compound	symmetry	system	functional	remark	work function [eV]	measured
C40 NbSi2	P6422	(0001) surface, 6.6 Å film	DFT-PBE	-	4.1	NbSi2 (P6222): work function = 4.19 eV (298 K)
Si2 W1 Zr1	Pmc2_1, no. 26	(010) face, 20.0 Å film	DFT-PBE	-	3.5	-
NbS	P-6m2	(11-20) surface, 6.5 Å film	DFT-PBEsol	-	4.0	-
Al2 Cu3	C2/m, no. 12	(100) face, 7.1 Å film	DFT-PBE	-	4.4	-
1T-titanium ditelluride	-	two-dimensional crystal, 2 layers	rev-vdW-DF2	-	5.1	TiTe2 (1T-CdI2 type, P-3m1): work function = 5.5 eV ((001) face, very-low-energy electron diffraction)
Al4 Ni3	C2/m, no. 12	(001) face, 4.5 Å film	DFT (LDA)	-	4.3	-
Cu1 Ni3 Sn2	P-6m2, no. 187	(11-20) face, 8.6 Å film	DFT-r2SCAN	-	4.6	-
epsilon-iron monosilicide	-	(001) face, 8.8 Å film	DFT-HSE06	doubtful	4.2	-
Bi3 Sr1	Pm-3m, no. 221	(111) face, 8.6 Å film	revPBE+D3(BJ)	-	3.5	-
fluorite-type Al2Cu	Fm-3m	(110) surface, 10.2 Å film	DFT-PBE	-	4.5	-
Mn2PtNi	Pmmm	(110) surface, 4.2 Å film	DFT (LDA)	doubtful	5.6	-
ordered In0.25Al0.75	Pmmm, no. 47	(110) face, 9.6 Å film	DFT-PBEsol	-	4.0	-
Sn (tin)	Fm-3m, no. 225	(111) face, 8.4 Å film	DFT-r2SCAN	-	3.6	Sn (phase not stated): work function = 4.42 eV (polycrystal, less well substantiated, contact potential difference)
4H-silver	-	(0001) face, 11.7 Å film	DFT-r2SCAN	-	4.4	Ag (Fm-3m): work function = 4.5 eV (approximate value)
Al1 Co1 Mn1 Si1	F-43m, no. 216	(110) face, 4.0 Å film	DFT-PBE	doubtful	4.8	-
Mo1 Si6 W2	C222, no. 21	(001) face, 19.9 Å film	DFT (LDA)	-	4.4	-
Au3 Cu1 Sn4	C2/m, no. 12	(100) face, 10.8 Å film	PBE+D3	-	4.6	-
Pd2GeSi	Pmn21	(100) surface, 6.9 Å film	revPBE	-	4.3	-
VNbCN	P3m1	(11-20) surface, 8.7 Å film	DFT-PBE	-	3.5	-
ZrN	P63/mmc	(10-10) surface, 5.5 Å film	PBE+rVV10L	-	3.9	ZrN (Fm-3m): work function = 3.9 eV
Se4 Ti3	P6_3/m, no. 176	(0001) face, 7.1 Å film	DFT-PBE	-	4.6	-
pyrite-type nickel diphosphide	-	(001) face, 10.8 Å film	DFT-PBEsol	-	4.8	-
N3 Ti2 Zr1	I4/mmm, no. 139	(110) face, 6.5 Å film	DFT (LDA)	-	3.1	-
Co1 Ge1 Ni1 Si1	Pmc2_1, no. 26	(010) face, 17.5 Å film	DFT-PBEsol	-	4.4	-
NbO2 (niobium dioxide)	-	neutral O vacancy in a sheet, under +1% of biaxial strain in its plane, 36-atom cell	DFT-r2SCAN	doubtful	6.5	-
TaN	P-62m	(10-10) surface, 6.0 Å film	optB88-vdW	-	3.5	TaN (phase not stated): work function = 4.3 eV (film, approximate, gate metal)
hcp copper	-	(0001) face, 12.3 Å film	DFT-r2SCAN	-	4.9	Cu (fcc, Fm-3m): work function = 4.6 eV
δ-Pd2Al3	P-3m1	(0001) surface, 20.9 Å film	DFT-PBE	-	4.2	-
FeB-type hafnium monosilicide	Pnma, no. 62	(001) face, 13.0 Å film	DFT-PBEsol	-	4.1	-
Ti2HfCN2	I4/mmm	(110) surface, 8.8 Å film	DFT-PBEsol	-	3.1	-
W4Mo	R-3m	(0001) surface, 9.1 Å film	AM05	-	3.7	-
RuAl (ruthenium aluminide)	-	(110) surface slab, about 11 Å thick, with Ta for the outermost Al	WC	-	5.0	-